Hf<sub>3</sub>Ti<sub>3</sub>CoSeS (space group P-6), (0001) biaxial strain, ε = -0.8%; PBEsol; V/N: 15.8 Å³/atom
InAl<sub>7</sub>N<sub>2</sub>P<sub>6</sub> (space group Pmm2); r2SCAN-L; V/N: 18.0 Å³/atom
AgZn2InSe4 (space group Pm); vdW-DF-C09; V/N: 25.6 Å³/atom
HfTa<sub>4</sub>C<sub>4</sub>P (space group I4/mmm); PBEsol; V/N: 12.2 Å³/atom
C6H4F8N2O6 (space group P-1), -1% uniaxial strain along [100]; HSE06+D3; V/N: 10.7 Å³/atom; vs experimental value: unstrained C6H4F8N2O6 (P-1): volume 11.69 Å³/atom (293 K, diffraction)
CaFeOTe (space group P2<sub>1</sub>/m), (001) biaxial strain, ε = +2%; r2SCAN; V/N: 21.2 Å³/atom
Y2IrNi3 (space group R-3m); r2SCAN+rVV10; V/N: 15.6 Å³/atom
Ti<sub>3</sub>GeN<sub>2</sub> (space group P6<sub>3</sub>/mmc), (11-20) biaxial strain, ε = -1.5%; PBEsol; V/N: 11.2 Å³/atom
C<sub>8</sub>H<sub>8</sub>N<sub>4</sub>O<sub>2</sub> (space group P2<sub>1</sub>/c), at 0.5 GPa; r2SCAN+D3(BJ); V/N: 8.4 Å³/atom; vs experimental value: C8H8N4O2 (P21/c) at ambient pressure: volume 8.95 Å³/atom (100 K, diffraction)
Rh<sub>8</sub>Ge (space group I4/mmm); r2SCAN+rVV10; V/N: 13.6 Å³/atom
CaGeTe<sub>2</sub> (space group Imma); PBEsol; V/N: 28.7 Å³/atom
InSbO<sub>2</sub> (space group R-3m); HSE06; V/N: 15.8 Å³/atom
cubic zirconia; rVV10+U; V/N: 11.3 Å³/atom; vs experimental value: volume 10.99 Å³/atom (diffraction)
In<sub>4</sub>AlP<sub>3</sub>As<sub>2</sub> (space group I-4m2); AM05; V/N: 26.0 Å³/atom
Hf<sub>4</sub>Fe<sub>4</sub>Cu<sub>2</sub>Rh<sub>2</sub>AlIn<sub>3</sub> (space group Fmm2), (001) biaxial strain, ε = +1%; CHGNet 0.3.0 (machine-learned potential); V/N: 15.8 Å³/atom
V<sub>3</sub>Rh<sub>2</sub> (space group C2/c); HSE06; V/N: 13.3 Å³/atom
ScBi3Sb2S9 (space group P3m1); MACE-MPA-0+D3(BJ) (machine-learned potential); V/N: 24.2 Å³/atom
ordered Zr<sub>0.5</sub>Ti<sub>0.5</sub>Pd (space group P4/mmm), (001) biaxial strain, ε = -1%; r2SCAN; V/N: 16.9 Å³/atom
Ba<sub>2</sub>BiBr (space group R-3m); PBEsol; V/N: 41.2 Å³/atom
Zr6RuS (space group P-1); r2SCAN; V/N: 21.1 Å³/atom
CsLaPbF<sub>6</sub> (space group P321), 40% unlike-species pairs, P3 ordering; PBEsol; V/N: 16.9 Å³/atom
BaPdIrSi2 (space group I-4m2); PBEsol; V/N: 20.2 Å³/atom
C5H5BO4 (space group P21/c); r2SCAN+D3(BJ)-ATM; V/N: 9.6 Å³/atom; vs experimental value: volume 9.85 Å³/atom (100 K, diffraction)
Ti<sub>3</sub>Cu<sub>4</sub> (space group I4/mmm), (001) biaxial strain, ε = -2.4%; r2SCAN; V/N: 13.5 Å³/atom; vs experimental value: unstrained Ti3Cu4 (I4/mmm): volume 13.86 Å³/atom (diffraction)
Ta2IrAl5 (space group C2/m); HSE06; V/N: 15.8 Å³/atom
Ba<sub>3</sub>SrPb<sub>2</sub>O<sub>6</sub> (space group P-3m1); r2SCAN+rVV10; V/N: 20.2 Å³/atom
Ca<sub>2</sub>LaInS<sub>4</sub> (space group Imma), 62% unlike-species pairs, Imma ordering; r2SCAN; V/N: 25.5 Å³/atom
CoPd<sub>4</sub>In<sub>5</sub> (space group P4/mmm); PBEsol; V/N: 16.6 Å³/atom
Au<sub>3</sub>InSb<sub>2</sub> (space group Cmcm); SCAN; V/N: 22.6 Å³/atom
InGa7Se5S3 (space group P3m1); r2SCAN+D3(BJ); V/N: 23.9 Å³/atom
ZnTi<sub>2</sub>Te<sub>4</sub> (space group C2/m); vdW-DF-C09; V/N: 24.4 Å³/atom
Ti<sub>2</sub>HfVN<sub>4</sub> (space group R3m); MACE-MPA-0 (machine-learned potential); V/N: 9.9 Å³/atom